In the lab, Mn (γ) shows an ordered moment of 2.3 μB (for Mn, antiferromagnetic state). We ran GGA-PBE on Mn in P6/mmm and found that its highest magnetic moment on any atom is 1.30 Bohr magnetons, its spontaneous magnetization is 0.00 T, its modulus of the electron spin polarization P(EF) is 0.0 % and its magnetic energy difference ΔE = E_other − EFM (lowest-energy other order) is -1 meV per magnetic atom.

We ran r²SCAN on U2Pt2Sn in P42/mnm (remark: the magnetic order is undecided) and found that its highest magnetic moment on any atom is 2.17 Bohr magnetons, its spontaneous magnetization is 0.01 T, its modulus of the electron spin polarization P(EF) is 24 % and its magnetic energy difference ΔE = E_other − EFM (lowest-energy other order) is -7 meV per magnetic atom.

When NaMn2O3(OH) in #2 is calculated with r2SCAN+U+rVV10, the highest magnetic moment on any atom is 3.29 Bohr magnetons, the spontaneous magnetization is 0.00 T and the magnetic energy difference ΔE = E_other − EFM (lowest-energy other order) is -48.9 meV per magnetic atom.

We ran GGA-PBE on KGdRu4Ge4 in #123 and found that its highest magnetic moment on any atom is 6.94 Bohr magnetons, its spontaneous magnetization is 0.00 T, its modulus of the electron spin polarization P(EF) is 0.0 % and its magnetic energy difference ΔE = E_other − EFM (lowest-energy other order) is -1 meV per magnetic atom.

We ran r²SCAN on Ce2Ru9Zn8 in R-3m and found that its highest magnetic moment on any atom is 0.97 Bohr magnetons, its spontaneous magnetization is 0.23 T and its modulus of the electron spin polarization P(EF) is 21 %.

When Ti2Co2Sn in P4/mbm is calculated with r²SCAN (remark: the magnetic order is undecided), the highest magnetic moment on any atom is 1.34 Bohr magnetons, the spontaneous magnetization is 0.06 T, the modulus of the electron spin polarization P(EF) is 19 % and the magnetic energy difference ΔE = E_other − EFM (lowest-energy other order) is -46 meV per magnetic atom.

When Mn2Th3N6 in #139 is calculated with r²SCAN, the highest magnetic moment on any atom is 2.66 Bohr magnetons, the spontaneous magnetization is 0.00 T, the modulus of the electron spin polarization P(EF) is 0.0 % and the magnetic energy difference ΔE = E_other − EFM (lowest-energy other order) is -309.8 meV per magnetic atom.

When NiTeO4 in P21212 is calculated with r2SCAN+U, the highest magnetic moment on any atom is 1.69 Bohr magnetons, the spontaneous magnetization is 0.00 T and the magnetic energy difference ΔE = E_other − EFM (lowest-energy other order) is -7 meV per magnetic atom.

We ran r²SCAN on Lu3Co2Ir5B2 in Cm and found that its highest magnetic moment on any atom is 2.05 Bohr magnetons, its spontaneous magnetization is 0.24 T, its modulus of the electron spin polarization P(EF) is 45 % and its magnetic energy difference ΔE = E_other − EFM (lowest-energy other order) is 11 meV per magnetic atom.

When V5Cr2C5 in C2/m is calculated with r²SCAN, the highest magnetic moment on any atom is 2.01 Bohr magnetons, the spontaneous magnetization is 0.00 T, the modulus of the electron spin polarization P(EF) is 0.0 % and the magnetic energy difference ΔE = E_other − EFM (lowest-energy other order) is -189 meV per magnetic atom.

When Li4Fe6O11 in #4 is calculated with r²SCAN, the highest magnetic moment on any atom is 3.55 Bohr magnetons, the spontaneous magnetization is 0.00 T and the magnetic energy difference ΔE = E_other − EFM (lowest-energy other order) is -406 meV per magnetic atom.

When Cs2CuFeCl6 in I4/mmm is calculated with r2SCAN+rVV10, the highest magnetic moment on any atom is 3.86 Bohr magnetons, the spontaneous magnetization is 0.00 T and the magnetic energy difference ΔE = E_other − EFM (lowest-energy other order) is -80.9 meV per magnetic atom.

When AmCrB4 in #65 is calculated with r²SCAN, the highest magnetic moment on any atom is 5.73 Bohr magnetons, the spontaneous magnetization is 0.00 T, the modulus of the electron spin polarization P(EF) is 0.0 % and the magnetic energy difference ΔE = E_other − EFM (lowest-energy other order) is -35.3 meV per magnetic atom.

We ran r2SCAN+U on Cr5F12 in #2 and found that its highest magnetic moment on any atom is 3.05 Bohr magnetons, its spontaneous magnetization is 0.18 T and its magnetic energy difference ΔE = E_other − EFM (lowest-energy other order) is -16.5 meV per magnetic atom.

When FeClF2 in #9 is calculated with r2SCAN+U, the highest magnetic moment on any atom is 3.97 Bohr magnetons, the spontaneous magnetization is 0.00 T and the magnetic energy difference ΔE = E_other − EFM (lowest-energy other order) is -125 meV per magnetic atom.

We ran r²SCAN on Ti3NbC2 in #166 and found that its highest magnetic moment on any atom is 0.05 Bohr magnetons, its spontaneous magnetization is 0.05 T and its modulus of the electron spin polarization P(EF) is 11 %.

We ran GGA-PBE on LaYFe2I in #156 and found that its highest magnetic moment on any atom is 1.25 Bohr magnetons, its spontaneous magnetization is 0.19 T, its modulus of the electron spin polarization P(EF) is 9 % and its magnetic energy difference ΔE = E_other − EFM (lowest-energy other order) is 0.0 meV per magnetic atom.

When Sr3Fe2O7 (I4/mmm) is measured, the ordered moment is 3.58 μB (for Fe, give or take 0.11, the in-plane moment of an elliptical helix, smaller along c, at 10 K, by neutron diffraction, on a single crystal). When Ruddlesden-Popper Sr3Fe2O7 is calculated with r²SCAN (remark: the magnetic order is undecided), the highest magnetic moment on any atom is 3.17 Bohr magnetons, the spontaneous magnetization is 0.00 T, the modulus of the electron spin polarization P(EF) is 0.0 % and the magnetic energy difference ΔE = E_other − EFM (lowest-energy other order) is -1 meV per magnetic atom.

When Y2ZnTl in #225 is calculated with r²SCAN (remark: the magnetic order is undecided), the highest magnetic moment on any atom is 0.08 Bohr magnetons, the spontaneous magnetization is 0.04 T, the modulus of the electron spin polarization P(EF) is 1 % and the magnetic energy difference ΔE = E_other − EFM (lowest-energy other order) is 1 meV per magnetic atom.

When MnBrCl in #62 is calculated with r2SCAN+U, the highest magnetic moment on any atom is 4.50 Bohr magnetons, the spontaneous magnetization is 0.00 T and the magnetic energy difference ΔE = E_other − EFM (lowest-energy other order) is -14 meV per magnetic atom.

When Fe4Co3Ga in #166 is calculated with GGA-PBE, the highest magnetic moment on any atom is 2.73 Bohr magnetons, the spontaneous magnetization is 1.80 T, the modulus of the electron spin polarization P(EF) is 27 % and the magnetic energy difference ΔE = E_other − EFM (lowest-energy other order) is 148 meV per magnetic atom.

When Fe3Sb in #194 is calculated with GGA-PBE, the highest magnetic moment on any atom is 2.50 Bohr magnetons, the spontaneous magnetization is 1.53 T, the modulus of the electron spin polarization P(EF) is 11 % and the magnetic energy difference ΔE = E_other − EFM (lowest-energy other order) is 26 meV per magnetic atom.

We ran GGA-PBE on LaFe2Ge2 in #139 and found that its highest magnetic moment on any atom is 1.29 Bohr magnetons, its spontaneous magnetization is 0.00 T, its modulus of the electron spin polarization P(EF) is 0.0 % and its magnetic energy difference ΔE = E_other − EFM (lowest-energy other order) is -75 meV per magnetic atom.

When Ca2FeO4 in #64 is calculated with r²SCAN (remark: the magnetic order is undecided), the highest magnetic moment on any atom is 3.03 Bohr magnetons, the spontaneous magnetization is 0.53 T, the modulus of the electron spin polarization P(EF) is 32 % and the magnetic energy difference ΔE = E_other − EFM (lowest-energy other order) is 1 meV per magnetic atom.